MACE-MPA-0 (machine-learned potential) predicts that Cu (I4/mmm) has a volume of 12.1 Å³ per atom. Experimentally, Cu (Fm-3m) has a volume of 11.50 Å³/atom (diffraction).
PBEsol+D3(BJ) gives hexagonal PbCdSSe (P-6m2) (P = 6 GPa) a volume of 26.8 Å³ per atom.
PBE+D3(BJ) gives hexagonal ordered W0.5Mo0.5SSe (P-6m2) ((0001)-plane biaxial strain: -3%) (remark: without LO-TO splitting) a highest zone-center phonon of 469 cm⁻¹.
SevenNet-0 (machine-learned potential) predicts that SnSi3O8 (C2) (remark: without LO-TO splitting) has a highest zone-center phonon of 1144 cm⁻¹.